How well do first-principles methods describe Cr3Ga4 (C2/m)?

Volume: calculated: DFT (r2SCAN) 15.5 Å³/atom | measured: 14.53 Å³/atom (diffraction)
Density: calculated: DFT (r2SCAN) 6.66 g/cm³ | measured: 7.01 g/cm³ (Fe3Ga4 type, monoclinic, direct density measurement)